Simulation summary

Task: estimate the DFT-PBEsol result for trigonal O6 Pd2 Zr1 (space group P-31m, #162) (-1% uniaxial strain along [1-100]).
Answer: energy relative to the unstrained cell 0.716 meV/atom and uniaxial stress, positive in tension -2.033 GPa

Q: What does GFN1-xTB (tight binding) give for orthorhombic Al2 In2 N1 P3 (space group Pmm2, #25) (+1.5% uniaxial strain along [010])?
A: The energy relative to the unstrained cell is 1.223 meV/atom and the uniaxial stress, positive in tension is 1.250 GPa.

Q: What does MS-PBEl give for α-Cs3Sb2Cl9 (space group P-3m1)?
A: The volume is 38 Å³ per atom.
Experiment gives Cs3Sb2Cl9 (P321) a volume of 33.68 Å³/atom (diffraction).

Q: What does DFT-PBEsol give for RhCu3 (space group P-6m2) (remark: without LO-TO splitting)?
A: The top optical phonon is 262 cm⁻¹.

Q: What does DFT-PBEsol give for rhombohedral Al1 B1 N2 (space group R3m, #160) (at 20 GPa) (remark: doubtful)?
A: The lattice thermal conductivity along the c axis at 300 K is 69.31 W/(m K).

Q: What does mBJ give for CsRbAl2S4 (space group C2) (-2% uniaxial strain along [010])?
A: The calculated band gap is 5.2 eV.

Task: estimate the DFT-PBEsol result for tetragonal Al2 Ca1 Pt1 Zn1 (space group I4mm, #107) (remark: without LO-TO splitting).
Answer: top optical phonon 321 cm⁻¹

Q: What does DD-r2SCANH give for AlGa3O4 (space group C2)?
A: The calculated smallest direct gap is 4.513 eV.

Task: estimate the vdW-DF result for monoclinic ordered Hf0.75Ti0.25O2 (space group C2/m, #12) (-2.4% biaxial strain in the (001) plane).
Answer: volume 12 Å³ per atom

Q: What does SOGGA give for TiPdRhGa (space group I-4m2)?
A: The energy of formation is -0.8 eV per atom.

Task: estimate the DFT-PBEsol result for cubic Bi12 O20 Sn1 (space group I23, #197) (-3.6% uniaxial strain along [111], other dimensions held).
Answer: energy relative to the unstrained cell 6.469 meV/atom and uniaxial stress, positive in tension -3.690 GPa

Task: estimate the DFT-PBEsol result for hexagonal Au1 Pr1 Si1 (space group P63mc, #186).
Answer: density 9.525 g/cm³, mean distance to the nearest neighbour 2.699 Å, lattice constant a 4.306 Å, lattice constant c 7.946 Å and mean distance from the Si site to its 3 nearest neighbours 2.495 Å

Task: estimate the DFT-PBEsol result for tetragonal ordered PbS0.25Se0.75 (space group P4/mmm, #123).
Answer: elastic constant C44 17.86 GPa, Poisson's ratio (Hill average) 0.264, longitudinal speed of sound in a polycrystal 3.420 km/s, transverse speed of sound in a polycrystal 1.937 km/s and elastic Debye temperature 211.8 K

Q: What does PET-OMat-S+D3(BJ) (machine-learned potential) give for tetragonal Li1 Na2 S4 Ta1 (space group P-42m, #111)?
A: The energy of formation is -1.1 eV per atom.

Q: What does DFT-PBEsol give for orthorhombic P1 V1 (space group Pnma, #62)?
A: The density is 5.271 g/cm³, the mean distance to the nearest neighbour is 2.328 Å, the lattice constant a is 5.465 Å, the lattice constant b is 3.090 Å, the lattice constant c is 6.112 Å and the mean distance from the V site to its 6 nearest neighbours is 2.409 Å.
Experiment gives P1 V1 (hexagonal, P63/mmc) a density of 4.7 g/cm³.

Task: estimate the BEEF-vdW result for orthorhombic B2 Fe3 Pd1 (space group Fmm2, #42).
Answer: density of states within about 0.4 eV of the Fermi level 0.604 states/eV per atom, spin polarisation near the Fermi level -36.39 % and largest spin moment on one atom 2.385 μB

Q: What does PET-OMat-S (machine-learned potential) give for tetragonal Au1 N1 Ni2 Zn1 (space group P4/mmm, #123)?
A: The elastic constant C44 is 35.84 GPa, the Poisson's ratio (Hill average) is 0.360, the longitudinal speed of sound in a polycrystal is 4.615 km/s, the transverse speed of sound in a polycrystal is 2.158 km/s and the elastic Debye temperature is 316.0 K.

Task: estimate the optB86b-vdW result for monoclinic Co2 Ni2 Pt1 (space group C2/m, #12).
Answer: net moment 1.0 μB per atom

Q: What does Stillinger-Weber (force field) give for trigonal S1 Zn1 (space group P3m1, #156) (-1% biaxial strain in the (10-10) plane) (remark: without LO-TO splitting)?
A: The top optical phonon is 477 cm⁻¹.
In experiments on unstrained S1 Zn1 (F-43m), the highest zone-centre phonon is 277 cm⁻¹ (Raman scattering at room temperature).

Task: estimate the DFT-PBEsol result for Y2Pd4AlGa3 (space group Amm2) (remark: without LO-TO splitting).
Answer: top optical phonon 343 cm⁻¹

Task: estimate the DFT (r2SCAN) result for tetragonal Cu1 Ir1 Ni1 (space group I4mm, #107).
Answer: density of states within about 0.2 eV of the Fermi level 1.228 states/eV per atom and mean Fermi velocity 2.725 10⁵ m/s

Q: What does OFR2 give for orthorhombic Nb2 Pd3 (space group Immm, #71) (+1.5% uniaxial strain along [010])?
A: The density of states within about 0.2 eV of the Fermi level is 0.732 states/eV per atom.

Task: estimate the hybrid DFT (HSE06) result for L12 Pt3In (+0.75% uniaxial strain along [111]).
Answer: lowest optical phonon at the zone centre (negative if imaginary) 102.5 cm⁻¹

Task: estimate the DFT (r2SCAN) result for rhombohedral Bi2 Lu1 Na1 O6 (space group R3, #146).
Answer: energy of formation -1.9 eV per atom